Compound  Space group  Case  Theory  Remark  Result  lab value
MoSeTe  -  sheet, +1.2% biaxial strain in its plane  r2SCAN meta-GGA  doubtful  ionization energy 5.72 eV  -
ZrTi2MoSi8  C222  -  SevenNet-0 (machine-learned potential)  -  formation energy -0.58 eV/atom  -
Nb2S3Se  P3m1  -  GFN1-xTB (tight binding)  doubtful: it relaxed to a cell whose proportions differ from the given one's by over 8%  volume 16.5 Å³/atom  -
ScNbO4  P-4m2  at 9 GPa  GW (G0W0@PBE)  doubtful: the step to a band edge, which was taken from another method's bands, may not hold here  calculated band gap 2.99 eV  ScNbO4 (monoclinic wolframite-type, P2/c) at ambient pressure: band gap = 4.8 eV (powder, UV-vis diffuse reflectance)